First-principles data

formula  symmetry  case  measured  functional  remark  formation energy per atom [eV/atom]
Pd₂AuSn  Fm3̄m, No. 225  -  -  PET-MAD-S 1.6 (machine-learned potential)  -  -0.37
YCu₃AsP  P3m1, No. 156  (1+1) SL  -  DFT-LDA  -  -0.58
TaCo₂  Fd3̄m, No. 227  -  -  MS-B86bl  doubtful: it includes the strain energy of another functional's geometry  -0.20
Tl₂Al₂P₂SbAs  Pmm2, No. 25  (1+1) SL  -  DFT (PBEsol)  -  -0.02
HfZrSiGeSe8  I-4  1 + 1 superlattice  -  DFT (r2SCAN)  -  -0.75
Ta₂V  P4/mmm, No. 123  -  -  AM05  doubtful: it includes the strain energy of another functional's geometry  0.04
VCo₂Si₃  R3m, No. 160  -  -  DFT (r2SCAN)  -  -0.43
L10 VIr  P4/mmm, No. 123  -  -  SOGGA  -  -0.50
MoAu₃  I4/mmm, No. 139  -  -  r²SCAN-L  doubtful: it includes the strain energy of another functional's geometry  0.38
trigonal barium disilicide  P3̄m1, No. 164  -  BaSi2 (Pnma): formation enthalpy = -140 kJ/mol, or -0.484 eV/atom (powder, Knudsen effusion vapour pressures)  DFT-LDA  doubtful: it includes the strain energy of another functional's geometry  -0.43
MgMoN₂  P6₃/mmc, No. 194  -  -  RPA@r²SCAN  -  -0.96
MgAgAs  P4/nmm, No. 129  -  -  AM05  doubtful: it includes the strain energy of another functional's geometry  -0.29
RhIn₂  Fm3̄m, No. 225  -  -  DFT (PBEsol)  -  -0.29
HfZrN2  P63/mmc  -  -  hybrid DFT (HSE06)  doubtful: it includes the strain energy of another functional's geometry  -1.96
Au₄TiCu  Amm2, No. 38  (1+1) SL  -  DFT (PBEsol)  -  -0.17
CaCuAuSn₂  P2/c, No. 13  (2+2) SL  -  PET-MAD-S 1.6 (machine-learned potential)  -  -0.40
MgAsP  C222, No. 21  (2+2) SL  -  DFT (PBEsol)  -  -0.33
IrSnSe  P21/c  -  -  PET-OMat-S (machine-learned potential)  -  -0.39
TiNbFe₃Pt₃  Pmmm, No. 47  (2+2) SL  -  DFT (PBEsol)  -  -0.51
Ti₂Cd  I4/mmm, No. 139  -  -  PET-OMAD-S (machine-learned potential)  -  -0.11
ScHf₂As  Cmcm, No. 63  -  -  DFT (PBEsol)  -  -0.67
Ni₂Pd₂Au  Pmmm, No. 47  (1+1) SL  -  MS-B86bl  doubtful: it includes the strain energy of another functional's geometry  0.01
Y₂AuPb  P2₁/m, No. 11  -  -  SCAN  doubtful: it includes the strain energy of another functional's geometry  -1.00
PtAuAl  Cmme, No. 67  (2+2) SL  -  PET-OMat-S (machine-learned potential)  -  -0.56